DFT results

| compound | symmetry | case | method | remark | result | measured |
|---|---|---|---|---|---|---|
| Sb4S3Se3 | Pm | - | DFT (LDA) | - | theoretical VBM–CBM gap 0.78 eV | Sb4S3Se3 (alloy, Pnma): band gap = 1.33 eV (nanostructure, optical absorption) |
| InSc2Y2N5 | C2/m | (100)-oriented surface, 4.8 Å thick | DFT (LDA) | - | WF 4.00 eV | - |
| kalsilite (AlKSiO4) | P63 | N_O center (2-fold site), N doping level: 4.17% | DFT-r2SCAN | doubtful | maximum local spin moment 0.549 μB | - |
| ZnCuBe4 | F-43m | - | SCAN | - | density of states within about 0.4 eV of the Fermi energy 0.141 states/eV per atom | - |
| CrMo3N4 | P-3m1 | vanadium incorporated on the chromium sublattice, 1-in-4 replacement | MACE-MPA-0 (machine-learned potential) | - | ΔE_sub -1.21 eV | - |
| Ge2SbInS5 | P3m1 | freestanding sheet, layer count 2 | rVV10 | - | cleaving energy 0.40 J/m^2 | - |
| WNbS2Se2 | - | neutral Se_S center (next to 1 Nb and 2 W) in a sheet, vs. pure elements, 36 atoms/cell | DFT-PBEsol | - | ΔEf 0.38 eV | - |
| Li4NH (lithium nitride hydride) | C2/c | - | DFT-r2SCAN | doubtful | lattice parameter a 6.833 Å; cell parameter along the c axis 4.832 Å | - |
| B2 AuMg | - | - | DFT (LDA) | - | density of states within about 0.4 eV of the Fermi energy 0.269 states/eV per atom | - |
| CuAgClBr | P3m1 | - | DFT-PBEsol | without LO-TO splitting | highest phonon wavenumber at q = 0 (without LO–TO splitting) 242 1/cm | - |
| TiHf2C3 | I4/mmm | - | SevenNet-0 (machine-learned potential) | - | atomic volume 11.9 Å³ per atom | - |
| HfTiO4 (hafnium titanate) | C2/m | (001)-oriented surface, 14.4 Å thick | DFT-PBEsol | - | ionization potential (IP) 6.23 eV | - |
| rutile vanadium dioxide | P42/mnm | (100)-oriented surface, 9.1 Å thick | DFT (LDA) | doubtful | WF 6.07 eV | VO2 (P21/c): work function = 4.81 eV |
| Sn8AuPd | C222 | - | DFT-PBEsol | - | lowest optical-branch frequency at the BZ center (negative for an imaginary mode) 38.93 1/cm | - |
| cubic potassium bismuthide | Fm-3m | - | r2SCAN+D3(BJ) | doubtful: it includes the strain energy of another functional's geometry | heat of formation -0.53 eV/atom | K3Bi (P63/mmc): formation enthalpy = -226.5 kJ/mol |
| ZrTiO4 (zirconium titanate) | P21212 | - | PET-OMat-S (machine-learned potential) | - | atomic volume 11.6 Å³ per atom | - |
| AlGaN2 | P-4m2 | - | PW91 | - | harmonic average of the effective mass of holes over crystal directions 0.591 m₀ | - |
| 3R-molybdenum disulphide | R3m | freestanding sheet, 1L | PBE+D2 | - | ionization potential (IP) 5.91 eV | MoS2 (2H monolayer, P63/mmc): ionisation energy = 6.02 eV (monolayer, UPS) |
| rhombohedral LN | R3c | (11-20)-oriented surface, 10.4 Å thick | DFT (LDA) | doubtful: it includes the strain energy of another functional's geometry | surface energy per unit area 1.48 J/m^2 | - |
| Al2InP2As | P3m1 | - | DFT-PBEsol | - | lattice parameter a 4.014 Å; cell parameter along the c axis 9.812 Å | - |
| Ga3CuLa | I4mm | neutral V_Ga center (5-fold site), cell size N_atoms = 25 | DFT-r2SCAN | - | density of states within about 0.4 eV of the Fermi energy 0.371 states/eV per atom | - |
| Cd5Hg2ZnSe8 | P1 | neutral Se vacancy (site 2 of 8), 32-atom cell | DFT-HSE06 | - | theoretical largest spacing between adjacent energy levels near the Fermi level 1.797 eV; theoretical E_gap (HOMO-LUMO) 1.797 eV | - |
| In4GaAs4Sb | R3m | - | PET-OMAD-S (machine-learned potential) | - | atomic volume 28.3 Å³ per atom | - |
| Na2S (sodium sulphide) | - | (111)-oriented film, ~11 Å thick, outermost Na replaced by Ag | HSE06@PBE | - | electron affinity 4.30 eV | - |
| ZrSiC2 | P3m1 | (11-20)-oriented surface, 5.0 Å thick | DFT (LDA) | - | WF 3.80 eV | - |
| GeSiO4 | P21 | (001)-oriented surface, 7.0 Å thick | DFT-PBEsol | - | ionization potential (IP) 8.07 eV | - |
| SrPbTi2O6 | P4mm | - | DFT-PBEsol | doubtful: the cell is unstable against strain in DFT | C11 311.4 GPa; C12 99.15 GPa; C13 88.28 GPa; C33 133.8 GPa; C44 -109.7 GPa | - |
| InCu3O2 | R-3m | F substituting for O, 1 in 8 | DFT-PBEsol | - | density of states within about 0.4 eV of the Fermi energy 0.168 states/eV per atom | - |
| AlZnPd | F-43m | (110)-oriented surface, 10.4 Å thick | DFT-PBE | - | density of states within about 0.2 eV of the Fermi energy 0.424 states/eV per atom | - |
| AlGa2InAs4 | Pm | neutral Ga_Al center, vs. pure elements, 32 atoms/cell | PET-OMat-S (machine-learned potential) | - | ΔEf 0.31 eV | - |
| Ga7AlAs8 | Pm | - | HSE06@PBE | - | theoretical largest spacing between adjacent energy levels near the Fermi level 1.323 eV; theoretical E_gap (HOMO-LUMO) 1.323 eV | - |
| BaAg2S2 | P-3m1 | (11-20) surface, 8.8 Å film | HSE06@PBE | - | theoretical direct gap Eg,dir 2.070 eV | - |